{"compound": "α-sodium aluminate", "system": "+2.4% biaxial strain in the (0001) plane, other dimensions held", "method": "DFT (PBE)", "remark": "doubtful", "harmonic mean of the directional hole effective masses [m_e]": 2.181}
{"compound": "CaMgGe", "space_group": "F-43m, #216", "system": "-2% biaxial strain in the (111) plane", "method": "SevenNet-0 (machine-learned potential)", "volume per atom [Å3/atom]": 25.6}
{"compound": "Pb2ZnCl6", "space_group": "I4/mmm, #139", "method": "DFT (PBE)", "volume per atom [Å3/atom]": 24.9}
{"compound": "nickel monoboride", "space_group": "P6_3/mmc, #194", "system": "+1% biaxial strain in the (0001) plane", "method": "RPBE", "electronic DOS in a window of about ±0.2 eV centered on the Fermi energy [states/eV per atom]": 0.569, "⟨vF⟩ [10⁵ m/s]": 3.657, "ΔE vs. the undeformed cell [meV/atom]": 1.094, "avg. in-plane stress (+ = tension) [GPa]": 2.306}
{"compound": "B2 LuIr", "space_group": "Pm-3m, #221", "system": "+1% biaxial strain in the (001) plane", "method": "r2SCAN meta-GGA", "volume per atom [Å3/atom]": 18.9, "expt.": "unstrained LuIr (Pm-3m): volume 18.50 Å³/atom (diffraction)"}
{"compound": "ScAlN2", "space_group": "Pna21", "method": "RPBE", "calculated E_gap [eV]": 3.07}
{"compound": "WMo2ReS8", "space_group": "Pmm2, #25", "method": "DFT (PBE)", "electronic DOS in a window of about ±0.4 eV centered on the Fermi energy [states/eV per atom]": 0.240}
{"compound": "HfWV2O8", "space_group": "Cmmm, #65", "system": "spins alternating (001) planes", "method": "DFT-LDA", "remark": "doubtful: it includes the strain energy of another functional's geometry", "ΔE with respect to the FM-initialized state [meV per V atom]": 88.06}
{"compound": "TaNbNi2Al4", "space_group": "Cm, #8", "system": "+1.5% biaxial strain in the (001) plane", "method": "PET-OMat-S (machine-learned potential)", "volume per atom [Å3/atom]": 14.9}
{"compound": "Be3AlPBi2", "space_group": "P-6m2, #187", "system": "at 4 GPa", "method": "DFT (PBE)", "electronic DOS in a window of about ±0.2 eV centered on the Fermi energy [states/eV per atom]": 0.231}
{"compound": "cadmium silicon arsenide", "space_group": "R3m, #160", "system": "+2.4% biaxial strain in the (0001) plane", "method": "DFT (PBEsol)", "strain component in the direction normal to (0001) [%]": -1.678}
{"compound": "ordered PbS0.25Se0.75", "space_group": "I4/mmm, #139", "method": "DFT (PBE)", "remark": "doubtful: it includes the strain energy of another functional's geometry", "energy relative to the Pmm2 ordering [meV/atom]": 0.313}
{"compound": "CsHgAs3O6", "space_group": "R3", "system": "+2% biaxial strain in the (0001) plane", "method": "HSE06@PBE", "calculated Eg (direct) [eV]": 2.903}
{"compound": "Ge3C2S2", "space_group": "P3, #143", "system": "+2% biaxial strain in the (0001) plane", "method": "DFT (PBEsol)", "electronic DOS in a window of about ±0.4 eV centered on the Fermi energy [states/eV per atom]": 0.191, "ΔE vs. the undeformed cell [meV/atom]": 1.678, "avg. in-plane stress (+ = tension) [GPa]": 0.942}
{"compound": "Be3PBi", "space_group": "Pmm2, #25", "method": "DFT (PBE)", "heat of formation [eV/atom]": 0.21}
{"compound": "bismuth sulfobromide", "system": "two-dimensional (2D) nanosheet", "method": "DFT (PBEsol)", "remark": "doubtful: the k-points may have missed a band edge, or a crossing of bands", "harmonic mean of the directional hole effective masses [m_e]": 0.809}
{"compound": "nickel", "method": "DFT (PBEsol)", "electronic DOS in a window of about ±0.2 eV centered on the Fermi energy [states/eV per atom]": 1.655, "⟨vF⟩ [10⁵ m/s]": 2.867, "spin polarization ratio near the Fermi energy [%]": -79.80, "modulus of rigidity (Hill average) [GPa]": 109.9, "Young's modulus E in the Hill approximation [GPa]": 284.6, "c11 [GPa]": 322.6, "expt.": "shear modulus 80 GPa, Young's modulus 207 GPa (fcc, average), C11 250 GPa (298 K)"}
{"compound": "Ga5AlN6", "space_group": "Cm, #8", "system": "-3.6% uniaxial strain along [010]", "method": "LAK", "conduction-band effective mass [m_e]": 0.22}
{"compound": "triiron tetraselenide", "space_group": "C2/m, #12", "method": "r2SCAN meta-GGA", "net spin moment [μ_B/atom]": 0.62, "expt.": "saturation moment per atom 0.0986 μB (ordered NiAs type)"}
{"compound": "La2MnAlO6", "space_group": "P4/mmm, #123", "method": "HSE06 hybrid DFT", "calculated E_gap [eV]": 0.00}
{"compound": "TaMoCo6", "space_group": "P-6m2, #187", "method": "DFT (PBE)", "heat of formation [eV/atom]": -0.15}
{"compound": "hexagonal-diamond germanium", "space_group": "P6_3/mmc, #194", "method": "r2SCAN meta-GGA", "volume per atom [Å3/atom]": 22.9, "expt.": "Ge (Fd-3m): volume 22.63 Å³/atom (diffraction)"}
{"compound": "MgZn2S3", "space_group": "Cm, #8", "system": "Cm order", "method": "DFT-LDA", "volume per atom [Å3/atom]": 19.7}
{"compound": "HfNb2CN2", "space_group": "P-3m1, #164", "method": "DFT (PBEsol)", "volume per atom [Å3/atom]": 11.0}